- GaTlSSe (P3m1): MACE-MPA-0+D3(BJ) (machine-learned potential) elastic constant C44 9.00 GPa
- PdNi5Sn2 (Pmm2): RPBE (remark: doubtful: it includes the strain energy of another functional's geometry) formation energy -0.17 eV/atom
- ZrTi$_2$O$_6$ (Immm): DFT-PBE calculated band gap 1.43 eV
- Fe$_2$Lu$_5$B$_7$ (Cmmm): DFT-PBE lattice constant a 7.849 Å, lattice constant b 13.80 Å, lattice constant c 3.754 Å
- CsCl-type MgPd (Pm-3m): DFT (LDA) volume 15.0 Å³/atom; vs measured: volume 15.19 Å³/atom (diffraction)
- hexagonal Na3Sb (P63/mmc), +0.8% biaxial strain in the (0001) plane: RPBE lowest optical phonon at the zone centre (negative if imaginary) 40.35 cm⁻¹
- Hf2S3Se (P3m1): DFT (LDA) mean electron effective mass 0.54 m_e
- Ge$_6$SiO$_8$ (P6$_3$mc), using the Sn$_6$SiO$_8$ cell parameters: r²SCAN0 calculated band gap 4.95 eV
- FeIr2Ni4Ge (P4/mmm), -0.5% biaxial strain in the (100) plane: MACE-MPA-0 (machine-learned potential) energy relative to the unstrained cell 0.729 meV/atom, mean in-plane stress, positive in tension -1.899 GPa
- GaInO$_3$ (R3c): DFT (LDA) volume 10.9 Å³/atom; vs measured: GaInO3 (P63/mmc): volume 11.42 Å³/atom (diffraction)
- IrW$_2$NbO$_8$ (Cmmm), [100], [010] shear strain component = +3.38%: DFT-PBE mean distance to the nearest neighbour 1.991 Å, shortest distance from Nb to its first shell of neighbours 2.044 Å, longest distance from Nb to its first shell of neighbours 2.053 Å
- ZrWTe$_4$ (P2$_1$/m): optB88-vdW volume 29.8 Å³/atom